Simulation summary

formula, symmetry, system, method, remark, result, measured
CrN3Ti4, #194, -, PET-OMat-S (machine-learned potential), -, frequency of the lowest Γ-point optical mode (negative values denote imaginary frequencies) 44.07 cm^-1, -
HfS8Sn3, #166, -1% [1-100] uniaxial strain, HSE06@PBE, -, calculated direct band gap 1.563 eV, -
AsHf9V3W, #194, -, DFT (PBE), -, mean atomic volume 20 Å³ per atom, -
VCr2AlO6, R3, -1% biaxial strain in the (0001) plane, SevenNet-0+D3(BJ) (machine-learned potential), not the ground state, mean atomic volume 10 Å³ per atom, -
MgCd2STe2, Imm2, +2% biaxial strain in the (100) plane, DFT (PBE), -, strain energy 4.584 meV/atom; mean in-plane stress σ∥ (positive = tensile) 1.250 GPa, -
ordered CdSe0.375Te0.625, #6, "Pm ordering, 54% unlike pairs", r2SCAN meta-GGA, -, crystal density 5.617 g/cc; average nearest-neighbor distance 2.732 Å; a 7.832 Å; cell parameter along the b axis 4.532 Å; c-axis length 15.01 Å; angle β between the conventional lattice vectors a and c 100.2 °, -
Cr3KO8, #12, spin-paired calculation, DFT (PBE), -, mean atomic volume 16 Å³ per atom, Cr3KO8 (C2/m): volume = 14.89 Å³/atom (diffraction)
4H-carborundum, #186, "(11-20) biaxial strain, ε = -1.6%", PBE+rVV10L, doubtful: the result may have an error that comes from the set-up or the analysis, electron effective mass m* 0.35 m_0, "unstrained SiC (4H, P63mc): electron mass = 0.36 m_e (conductivity)"
C2NbV, #187, "(0001) biaxial strain, ε = -3%", r2SCAN meta-GGA, -, mean atomic volume 10 Å³ per atom, -
Al3C4Ta2, #194, +2% [1-100] uniaxial strain, DFT (PBEsol), -, mean atomic volume 11 Å³ per atom, -
ReS6Se2V3, #156, -, vdW-DF, doubtful: it includes the strain energy of another functional's geometry, formation energy per atom -0.7 eV atom⁻¹, -
ordered Ge0.5SiSn0.5C, #156, -0.8% [11-20] uniaxial strain, DFT (PBEsol), -, DOS near EF (about ±0.4 eV) 0.138 states/eV per atom; strain energy 0.486 meV/atom; uniaxial stress σ (positive in tension) -1.354 GPa, -
Cd3PbS4, #38, -, DFT (PBEsol), -, calculated direct band gap 1.530 eV, -
Ca2O, #166, using the Ca2N cell parameters, DFT-LDA, -, DOS near EF (about ±0.2 eV) 0.672 states/eV per atom; ⟨vF⟩ 2.700 10⁵ m/s, -
moncheite (platinum ditelluride), -, -, r²SCAN+rVV10, -, mean atomic volume 25 Å³ per atom, volume = 24.43 Å³/atom (diffraction)
Co2GePt, #225, -, r2SCAN meta-GGA, -, DOS near EF (about ±0.2 eV) 0.892 states/eV per atom; ⟨vF⟩ 3.355 10⁵ m/s; spin polarization near EF -56.97 %; largest on-site spin moment 1.636 μ_B, -
MoN3W2, #187, -, PET-MAD-S 1.6 (machine-learned potential), -, isotropic shear modulus μ (Hill approximation) 120.0 GPa; VRH-averaged elastic modulus E 319.8 GPa; elastic stiffness constant C11 503.5 GPa; elastic stiffness constant C12 199.5 GPa; elastic stiffness constant C13 222.1 GPa; elastic stiffness constant C33 593.8 GPa, -
AgTa3W4, #6, -0.5% [010] uniaxial strain, r2SCAN meta-GGA, -, DOS near EF (about ±0.2 eV) 0.692 states/eV per atom, -
Hf2InN5Sc2, #166, -, DFT (PBE), -, mean atomic volume 13 Å³ per atom, -
AlCoNi, #216, "(001) biaxial strain, ε = -1.5%", DFT (PBEsol), -, net magnetization 0.4 μ_B/atom, -
CoFe2Ni, #123, -, EAM (force field), -, mean atomic volume 11 Å³ per atom, -
AsBiLaMn, #139, -, vdW-DF-C09, -, DOS near EF (about ±0.2 eV) 1.115 states/eV per atom; largest on-site spin moment 3.165 μ_B, -
3R-MoSSe, R3m, -, GW (G₀W₀@PBE), -, calculated direct band gap 2.069 eV, -
Al2BIn3N6, #156, -, r2SCAN meta-GGA, -, a 3.249 Å; c-axis length 16.09 Å; crystal density 5.571 g/cc; average nearest-neighbor distance 1.888 Å, -